{"formula": "AgTlMnTe2", "sg": "F222", "xc": "LDA", "largest spin moment on one atom [μB]": 3.936}
{"formula": "CO2", "sg": "R-3c", "case": "at 0.5 GPa", "xc": "r²SCAN+D3(BJ)", "volume [Å³ per atom]": 13.3, "expt.": "CO2 (Pa-3) at ambient pressure: volume 14.82 Å³/atom (150 K, diffraction)"}
{"formula": "Hf4GaGeB2", "sg": "P-6m2", "case": "on the lattice of Hf4GaGeC2", "xc": "WC", "density of states within about 0.2 eV of the Fermi level [states/eV per atom]": 0.543}
{"formula": "NaYbO2", "sg": "R-3m", "xc": "r²SCAN", "volume [Å³ per atom]": 13.0}
{"formula": "Zr2Nb2Ta4SiGe3", "sg": "I4mm", "case": "[001] axis strained by +1.6%, remaining dimensions unchanged", "xc": "r²SCAN", "mean distance to the nearest neighbour [Å]": 2.732, "shortest distance from Ge to its first shell of neighbours [Å]": 2.747, "longest distance from Ge to its first shell of neighbours [Å]": 2.814}
{"formula": "Zr2STe3", "sg": "Pm", "xc": "r²SCAN+rVV10", "mean distance from the Zr site to its first shell of neighbours [Å]": 2.563}
{"formula": "CoFeBi2O8", "sg": "Cmmm", "case": "+1.5% (100) biaxial strain", "xc": "r²SCAN", "volume [Å³ per atom]": 11.9}
{"formula": "TiTaWCo", "sg": "F-43m", "xc": "EAM (force field)", "shear modulus (Hill average) [GPa]": 50.69, "Young's modulus (Hill average) [GPa]": 138.3, "elastic constant C11 [GPa]": 199.2, "elastic constant C12 [GPa]": 156.0, "elastic constant C44 [GPa]": 88.69, "Poisson's ratio (Hill average)": 0.365}
{"formula": "MgCu2SiS2Se2", "sg": "C2", "xc": "MS0", "formation energy [eV per atom]": -0.64}
{"formula": "Mo2SSe3", "sg": "P3m1", "case": "+1.5% biaxial strain in the (0001) plane", "xc": "r²SCAN+D3(BJ)", "lowest optical phonon at the zone centre (negative if imaginary) [cm⁻¹]": 27.03}
{"formula": "Mg2CrTl5B2", "sg": "P4/mbm", "xc": "GGA-PBE", "volume [Å³ per atom]": 22.6}
{"formula": "BeMg2SeTe2", "sg": "Imm2", "case": "+1.2% (010) biaxial strain", "xc": "HSE", "longest distance from Te to its first shell of neighbours [Å]": 2.440, "strain normal to the (010) plane [%]": -0.835}
{"formula": "YScOS2", "sg": "P4/nmm", "xc": "HSE", "calculated band gap [eV]": 0.64}
{"formula": "Fe3MnNi12", "sg": "P4/mmm", "xc": "r²SCAN", "bulk modulus [GPa]": 205}
{"formula": "γ-GaSe", "sg": "R3m", "case": "+0.5% uniaxial strain along [11-20]", "xc": "HSE06+D3", "lattice constant c [Å]": 24.51, "density [g/cm³]": 4.914, "mean distance to the nearest neighbour [Å]": 2.454, "shortest distance from Se to its first shell of neighbours [Å]": 2.458, "longest distance from Se to its first shell of neighbours [Å]": 2.462, "expt.": "unstrained GaSe (3-layer polytype, R3m): a = 3.75, c = 24 Å; unstrained GaSe (hexagonal, layered): density 5.03 g/cm³"}
{"formula": "Ta5VCr2", "sg": "I4/mmm", "case": "+3% (110) biaxial strain", "xc": "r²SCAN", "lattice constant a [Å]": 4.429, "lattice constant c [Å]": 13.30, "density [g/cm³]": 13.51, "mean distance to the nearest neighbour [Å]": 2.731, "shortest distance from Ta to its first shell of neighbours [Å]": 2.695, "longest distance from Ta to its first shell of neighbours [Å]": 3.562}
{"formula": "NiPt", "sg": "P2/m", "case": "uniaxial strain ∥ [001]: +1%", "xc": "HISS", "magnetic moment [μB per atom]": 0.71, "expt.": "unstrained NiPt (disordered, Fm-3m): saturation moment per atom 0.25 μB (disordered, vibrating sample magnetometer)"}
{"formula": "B20 MnSi", "xc": "SevenNet-0 (machine-learned potential)", "volume [Å³ per atom]": 11.6, "expt.": "volume 11.82 Å³/atom (diffraction)"}
{"formula": "MoCu", "sg": "Pmma", "xc": "r²SCAN", "density of states within about 0.2 eV of the Fermi level [states/eV per atom]": 0.683, "mean Fermi velocity [10⁵ m/s]": 3.952}
{"formula": "Ca3SnF2", "sg": "Cmcm", "case": "at 2 GPa", "xc": "HSE", "remark": "doubtful", "electron effective mass [electron masses]": 0.55}
{"formula": "half-Heusler TbPtBi", "xc": "BEEF-vdW", "formation energy [eV per atom]": -0.95}
{"formula": "Cd2SeTe", "sg": "P-4m2", "case": "uniaxial strain ∥ [100]: +1%", "xc": "r²SCAN", "lowest optical phonon at the zone centre (negative if imaginary) [cm⁻¹]": 38.01}
{"formula": "V3Co2Pt", "sg": "P4/mmm", "xc": "r²SCAN", "formation energy [eV per atom]": -0.21}
{"formula": "ZrRuSi", "sg": "P-62m", "case": "uniaxial strain ∥ [11-20]: +1.5%", "xc": "MACE-MPA-0 (machine-learned potential)", "volume [Å³ per atom]": 16.2, "expt.": "unstrained ZrRuSi (P-62m): volume 15.78 Å³/atom (diffraction)"}